CrCsS7Sb2 (No. 5); DFT (PBEsol); net spin moment 0.27 μB/atom
BiCoCu (No. 216); WC; net spin moment 0.40 μB/atom
Cu2MnSnS4 (copper manganese tin sulfide) (No. 39); hybrid DFT (HSE06); net spin moment 0.62 μB/atom; vs experiment: Cu2MnSnS4 (I-42m): saturation moment per atom 0.5875 μB (in a saturating field, 1.4 K, vibrating-sample magnetometry)
HfSe3TeV (No. 6); HSE06+D3(BJ); net spin moment 0.26 μB/atom
Al5Co2Ni2Ru (No. 160); DFT (r2SCAN); net spin moment 0.19 μB/atom
Fe2Pd (No. 164), on the lattice of Fe2Ni; HSE12; net spin moment 2.26 μB/atom
MnRhTe (No. 216); SOGGA; net spin moment 1.33 μB/atom
Fe3Co3Ni (I4mm); DFT (PBEsol); net spin moment 1.80 μB/atom
AgCo3Rh (No. 160); BEEF-vdW; net spin moment 1.19 μB/atom
CoNi2RhRu2 (No. 8); hybrid DFT (HSE06) (remark: doubtful: the run may have ended in a false, metastable or unconverged electronic or spin state); net spin moment 1.11 μB/atom
Ir2Ni6PdPt3 (No. 25); DFT (r2SCAN); net spin moment 0.54 μB/atom
CrS (chromium(II) sulfide) (No. 194), +1.2% biaxial strain in the (0001) plane; hybrid DFT (HSE06); net spin moment 0.00 μB/atom